cubic SrVO3: theory against experiment

Shear modulus
- calculated, r²SCAN: 114 GPa
- calculated, PBEsol: 120 GPa
- calculated, PET-OMat-S (machine-learned potential): 74.6 GPa
- calculated, r2SCAN+U: 103 GPa
- calculated, r2SCAN+rVV10: 118 GPa
- expt.: 90 GPa

Volume
- calculated, PET-OMat-S (machine-learned potential): 11.95 Å³/atom
- calculated, AM05+U: 11.53 Å³/atom
- calculated, PBEsol: 11.11 Å³/atom
- calculated, CHGNet 0.3.0 (machine-learned potential): 11.92 Å³/atom
- calculated, PBE: 11.5 Å³/atom
- calculated, r2SCAN+rVV10: 11.24 Å³/atom
- calculated, rMS-RPBEl: 11.61 Å³/atom
- calculated, MACE-MPA-0 (machine-learned potential): 12.07 Å³/atom
- calculated, r²SCAN: 11.33 Å³/atom
- calculated, HSE06: 11.19 Å³/atom
- calculated, SevenNet-0 (machine-learned potential): 11.93 Å³/atom
- calculated, SevenNet-l3i5 (machine-learned potential): 11.92 Å³/atom
- calculated, r2SCAN+U: 11.36 Å³/atom
- calculated, BLYP: 11.89 Å³/atom
- expt.: 11.32 Å³/atom (diffraction)
- expt.: 11.33 Å³/atom (diffraction)

Lattice constant a
- calculated, PBE: 3.86 Å
- calculated, r²SCAN: 3.841 Å
- calculated, PBEsol: 3.815 Å
- expt.: 3.85 Å (polycrystal, 80% dense, 295 K, powder X-ray diffraction)
- expt.: 3.841 Å (perovskite, powder diffraction)
- expt.: 3.842 Å (cubic perovskite, powder X-ray diffraction)